Compound; Symmetry; Theory; Volume [Å³ per atom]; observed
Sc5CSe4; I4/m; DFT (r2SCAN); 19.1; -
monoclinic UBa2Rb3Te6; #12; r2SCAN+rVV10; 42.4; -
LaY14Zr; P4/mmm; DFT (r2SCAN); 33.0; -
tetragonal SnY2CaC; #123; DFT (r2SCAN); 23.8; -
monoclinic AgBaBSe3; #12; r2SCAN+rVV10; 25.4; -
rhombohedral CuPd2La; #166; DFT (r2SCAN); 19.9; -
cubic AlWRu2; #225; DFT (r2SCAN); 14.1; -
tetragonal RuNi3La2Si4; #115; DFT (r2SCAN); 16.4; -
tetragonal Al4Fe5V; #123; DFT (r2SCAN); 12.4; -
Fe4Ni4Rh5; I4/m; DFT (r2SCAN); 12.5; -
tetragonal ZrBiSi2O8; #119; DFT (r2SCAN); 11.6; -
tetragonal Au4Ag2Ca; #139; DFT (r2SCAN); 19.6; -
tetragonal Al4RhGe; #141; DFT (r2SCAN); 17.5; -
orthorhombic HfSc3GeSi7; #25; DFT (r2SCAN); 16.8; -
monoclinic ZnAu6Mn; #12; DFT (r2SCAN); 16.8; -
monoclinic SnU2Rb2Se6; #12; r2SCAN+rVV10; 33.7; -
cubic Sn2Ca6NS; #225; r2SCAN+rVV10; 25.9; -
tetragonal Pd2DyGe2; #139; DFT (r2SCAN); 18.1; -
monoclinic PaCrBa2S6; #14; DFT (r2SCAN); 24.6; -
tetragonal Pt4Rh4Sb; #139; DFT (r2SCAN); 15.0; -
robinsonite (Pb4Sb6S13); -; r2SCAN+rVV10; 24.7; Pb4Sb6S13 (P1): volume 25.01 Å³/atom (diffraction)
monoclinic UNaRb2Te4; #10; r2SCAN+rVV10; 37.7; -
hexagonal ZnLi2Si; #194; DFT (r2SCAN); 15.6; ZnLi2Si (P-3m1): volume 16.06 Å³/atom (diffraction)
orthorhombic SiS2; #24; DFT (r2SCAN); 21.6; SiS2 (I-42d): volume 21.34 Å³/atom (diffraction)
rhombohedral AmTlTe2; #166; r2SCAN+rVV10; 35.1; -
trigonal In2Rh3Sc; #164; DFT (r2SCAN); 16.4; -
monoclinic RbHS3; #4; r2SCAN+rVV10; 24.1; -
monoclinic BaGeO3; #15; DFT (r2SCAN); 16.5; -
monoclinic LiV2O5B; #14; r2SCAN+U; 9.3; -
tetragonal Al4ZnCu3Ca2; #115; DFT (r2SCAN); 18.1; -
orthorhombic CrMg3H7; #63; DFT (r2SCAN); 9.2; -
cubic FeNa6H8; #225; DFT (r2SCAN); 12.4; -